DFT-r2SCAN run on Na2SiTeO6 (R3) finished: K0 = 103 GPa
DFT-r2SCAN run on Gd2BiO2(102) slab (I4/mmm) finished: electron work function = 3.62 eV
GW (G0W0 from r²SCAN) run on VO(AsO4) (P21/c), start: r²SCAN finished: calculated band gap = 4.38 eV
B3LYP run on CuAlGeSe4 (I-4), V_Se[0] defect finished: total magnetic moment difference (cell with one vacancy minus perfect cell) = 0.00 μ_B
HSEsol run on SrCd7Zn8Te12Se4 (P1) finished: mean atomic volume = 29.5 Å3/atom
DFT-r2SCAN run on Sc2Ni3Si (P63/mmc) finished: shear modulus G = 85 GPa, E = 216 GPa
DFT-r2SCAN run on Sr15BiGe16O48 (I4mm) finished: ρ = 6.45 g/cc, formation energy ΔEcp relative to the most competing phases = 91 meV per atom, cohesive energy = 5.22 eV/atom, Fermi-level density of states = 0.02 per eV per atom
learned potential, on a structure that it relaxed and DFT didn't run on Nb2Mn3Co(10-10) slab (P63/mmc), slab: large finished: ΔE_H* (MLFF energy and relaxation, not DFT-relaxed) = -0.89 eV, ΔE_N* (MLFF energy and relaxation, not DFT-relaxed) = -1.97 eV, ΔΔE_ads(H − N) with both relaxation and energies from a machine-learning interatomic potential and no DFT relaxation = 1.08 eV
DFT-r2SCAN run on B2 PdAl(111) slab finished: electron work function = 4.53 eV
r²SCANh run on LuBi15Zr8O40 (P1) finished: mean atomic volume = 13.3 Å3/atom
DFT-r2SCAN run on NbWB(041) slab (Cmcm) finished: electron work function = 4.97 eV
r²SCAN+U run on Fe7Sc(PO4)8(100) slab (P1) finished: γ_surf = 0.56 J/m^2
DFT-r2SCAN run on Ti3NbIr2 (P4mm) finished: shear modulus G = 89 GPa, E = 234 GPa
HSE06, as a correction to r²SCAN+rVV10 run on wurtzite-kesterite CZSiS(010) slab finished: HSE06 ionisation potential (IP) for the lowest-energy facet = 6.08 eV, E_vac − EC (HSE06) = 2.98 eV
DFT-r2SCAN run on Zn2InAsTe2 (P3m1) finished: mean atomic volume = 28.6 Å3/atom
r²SCAN+rVV10 run on RaSc2O2 (I4/mmm) finished: shear modulus G = 24 GPa, E = 59 GPa
r²SCAN+rVV10 run on HfWO4 (C2/m) finished: formation energy per atom = -2.86 eV/atom
r²SCAN+U run on Ca5CuO6 (C2/m) finished: mean atomic volume = 13.1 Å3/atom
B3LYP run on GaSn15O32 (Fmmm) finished: calculated band gap = 0.90 eV
DFT-r2SCAN run on Al2SiSe(211) slab (I-42d) finished: γ_surf = 0.85 J/m^2
r²SCAN+rVV10 run on InSe (Pnnm) finished: magnetization M = 0.00 μB per atom
DFT-HSE06 run on ordered Mg0.5Hg0.5Se (I-42d) finished: magnetization M = 0.00 μB per atom
DFT-HSE06 run on RbMoO2(AsO4) (Fddd) finished: formation energy per atom = -1.74 eV/atom
DFT-r2SCAN run on Zr6ZnGa (P4/mmm), (001) surface finished: γ_surf = 1.72 J/m^2
DFT-HSE06 run on dilithium metasilicate (Li2SiO3) (Cmc21) finished: calculated band gap = 7.21 eV
DFT-PBEsol run on V4SiC2 (Cmcm) finished: mean atomic volume = 10.7 Å3/atom
r²SCAN+D4 run on La4Ir2Te (R-3m) finished: ρ = 8.04 g/cc, formation energy ΔEcp relative to the most competing phases = 20 meV per atom, Fermi-level density of states = 0.38 per eV per atom
r²SCANh run on Ag24P7NSe32 (Cm) finished: calculated band gap = 0.96 eV
DFT-HSE06 run on Nd3AgSiS7 (P63) (remark: 4f moments left out) finished: magnetization M = 0.00 μB per atom
HSEsol run on Mg7Cd24ZnTe32 (Fmm2) finished: ρ = 5.42 g/cc, formation energy ΔEcp relative to the most competing phases = 3 meV per atom
DFT-r2SCAN run on Ca2V2O7 (P21/c) finished: formation energy per atom = -2.97 eV/atom; vs experiment: Ca2V2O7 (P-1): formation enthalpy -3083 kJ/mol (298 K, Kubaschewski's thermochemical tables)
r²SCAN+rVV10 run on MoTeS (R3m) finished: barrier height for layer gliding = 2.64 meV/Å², barrier height for layer gliding (at the higher-barrier gap where there are two) = 2.64 meV/Å²